Calculated properties

According to vdW-DF3-opt2, Nb2CSe2 (space group R-3m) (started as C2/m) has a heat of formation of -0.9 eV/atom. Measurements on Y6WO12 (R-3) at ambient pressure find a volume of 13.48 Å³/atom (diffraction). According to DFT-r2SCAN, Y6WO12 (space group R-3, rhombohedral) (at a pressure of 8 GPa) has a mean atomic volume of 13 A^3/atom. According to DFT-PBEsol, CuAgP2O4 (space group P1) (remark: doubtful) has a hole conductivity effective mass (directional harmonic mean) of 2.592 m₀. At the DFT-PBEsol level, ordered ZrIn0.5Al0.25Ga0.25 (space group Cmmm, orthorhombic) shows an electronic DOS in a window of about ±0.4 eV centered on the Fermi energy of 0.672 states/eV per atom. At the DFT-r2SCAN level, MoGa (space group Pnma, orthorhombic) shows a mass density of 9.036 g/cm^3, a mean nearest-neighbour distance of 2.567 Å, a length of lattice vector a of 6.033 Å, a b-axis length of 3.990 Å, a c-axis lattice parameter of 5.060 Å and a min. NN distance for Mo of 2.567 Å. At the MACE-MPA-0 (machine-learned potential) level, Sr2Ni3Ag4 (space group Fmmm) shows a lowest zone-center optical phonon frequency (negative if imaginary) of 34.12 cm^-1. At the DFT-PBEsol level, Sc3Ni2Si4 (space group C2/m, monoclinic) shows a heat of formation of -0.9 eV/atom. At the SCAN+rVV10 level, Mn2CuGe (space group P4/mmm, tetragonal) (uudd state) shows a magnetic moment of 0.0 μ_B/atom. At the DFT-PBEsol level, Sc6AsS4 (space group Cmcm) shows a mean atomic volume of 18 A^3/atom. According to DFT-r2SCAN, CuBi2S4 (space group C2/m, monoclinic) has an electronic DOS in a window of about ±0.4 eV centered on the Fermi energy of 0.436 states/eV per atom. According to DFT-PBEsol, Ag3AuSb4Te4 (space group P-1) (P-1 order with 33% unlike pairs) has an electronic DOS in a window of about ±0.4 eV centered on the Fermi energy of 0.305 states/eV per atom and a ΔE relative to the Cm configuration of 1.013 meV/atom. According to SOGGA, CoAu2CuSn2 (space group C2/m, monoclinic) has a magnetic moment of 0.0 μ_B/atom. According to TM, CaMg5Ga2 (space group Immm, orthorhombic) (remark: doubtful: it includes the strain energy of another functional's geometry) has a heat of formation of -0.2 eV/atom. According to vdW-DF3-opt2, Na2TcF6 (space group P-3m1, trigonal) (remark: doubtful: the average over energy may be far from the value at the Fermi level itself, and can even change the other way) has an electronic DOS in a window of about ±0.2 eV centered on the Fermi energy of 1.577 states/eV per atom. According to HSE12s, Mg3RuPd2Pb3 (space group P-62m, hexagonal) (constrained to the Mg3RuPd2Sn3 lattice) has a theoretical bandgap energy of 0.0 eV. According to DD-RSH-CAM+SOC, C4Te6 (space group P21/c, monoclinic) has a theoretical bandgap energy of 0.9 eV. According to PET-OMat-S (machine-learned potential), AuSn2Bi (space group P21/m) has a mean atomic volume of 26 A^3/atom. According to MACE-MPA-0 (machine-learned potential), CsRhS2 (space group R3m) (remark: without LO-TO splitting) has a highest optical phonon frequency at Γ of 313 cm^-1. At the GLLB-SC level, ordered Cd0.75Mg0.125Zn0.125S0.75Se0.25 (space group Fmm2, orthorhombic) (under biaxial strain of +2.4% in the (010) plane) shows a theoretical Eg^dir of 2.014 eV. At the HSE06+BSE level, YAlCO (space group P63mc, hexagonal) shows a median photon energy of the optical transitions of 5.670 eV. At the MS1 level, TaC2 (space group P6/mmm, hexagonal) shows a mean atomic volume of 9 A^3/atom. At the DFT-r2SCAN level, In2Ga4Te5Se (space group Cm, monoclinic) shows a hole conductivity effective mass (directional harmonic mean) of 0.391 m₀. At the HISS level, 1T-silicon ditelluride (space group P-3m1, trigonal) (under uniaxial strain of -1.5% in the [11-20] direction) shows a theoretical bandgap energy of 0.0 eV. According to HISS, Pd3Cu2AgIn2 (space group R3m, rhombohedral) has an electronic DOS in a window of about ±0.2 eV centered on the Fermi energy of 0.282 states/eV per atom.